Computed values

With PBEsol, we obtain for Ni2 Pt1 in P2/m, No. 10 (biaxially strained by +1.5% in the (001) plane) a theoretical band gap of 0.00 eV.
With PBE0@PBE, we obtain for LiNbO3-type LiTaO₃ (under uniaxial strain of +1% in the [112̄0] direction, other dimensions fixed) a theoretical band gap of 6.27 eV. Measurements on unstrained LiTaO3 (R3c) find a band gap of 4.8 eV (powder, UV-vis diffuse reflectance).
Calculations on Ba1 In4 Si3 in P4/mmm, No. 123 (uniaxial strain ε = +2.4% along [100]) with revPBE yield a theoretical band gap of 0.00 eV.
Calculations on ordered Ba₀.₅Sr₀.₅TiO₃ in Cm, No. 8 (biaxially strained by -2% in the (001) plane) with HSE06 yield a theoretical band gap of 3.42 eV. In experiments on Ba0.5Sr0.5TiO3 (alloy, Pm-3m), the optical gap is 3.05 eV (film, spin-coated at 5500 rpm on Si(100), annealed 850 C, reflectance Tauc plot).
Calculations on Ge6 Mo2 Nb1 in C222, No. 21 with LDA yield a theoretical band gap of 0.00 eV.
With HSE06@PBE, we obtain for ordered Cd₀.₂₅Mg₀.₇₅O in Amm2, No. 38 a theoretical band gap of 3.23 eV.
With GW (G₀W₀@PBE), we obtain for 4H-SiC (biaxially strained by +1% in the (0001) plane) a theoretical band gap of 3.05 eV. In experiments on unstrained SiC (4H, P63mc), the band gap is 3.28 eV (300 K).
Calculations on B1 P2 Sb1 in P3m1, No. 156 (external pressure of 4.5 GPa) with LDA yield a theoretical band gap of 0.00 eV.
With GW (G₀W₀@PBEsol), we obtain for ordered Sn₀.₅Si₀.₅O₂ in Cmmm, No. 65 (biaxially strained by -2% in the (001) plane) a theoretical band gap of 4.57 eV.
With LDA, we obtain for Ge1 Ir1 Ni1 Si1 in Pmc2₁, No. 26 (uniaxial strain ε = +3.6% along [001]) a theoretical band gap of 0.00 eV.
With PBE, we obtain for Hf2Ni3Si4 in Cmce (+1% biaxial strain in the (001) plane) a theoretical band gap of 0.00 eV.
With LDA, we obtain for Cl2 Zn1 in R3̄m, No. 166 a theoretical band gap of 4.12 eV.
Calculations on ordered Ga₀.₇₅Al₀.₂₅P in Cm, No. 8 (biaxially strained by +2% in the (010) plane) with HSE06@PBE yield a theoretical band gap of 2.13 eV.
Calculations on Cs2 Pb1 Se3 in Cmcm, No. 63 (lattice fixed to that of Cs₂PbS₃) with HSE06 yield a theoretical band gap of 0.00 eV.
With HSEsol, we obtain for Ge1 O6 Sr1 Ti2 in P4/mmm, No. 123 (external pressure of 2 GPa) a theoretical band gap of 3.43 eV.
Calculations on ordered TiPtGe₀.₅Si₀.₅ in P4̄m2, No. 115 (biaxially strained by +1.5% in the (001) plane) with GW (G₀W₀@PBE) yield a theoretical band gap of 1.14 eV.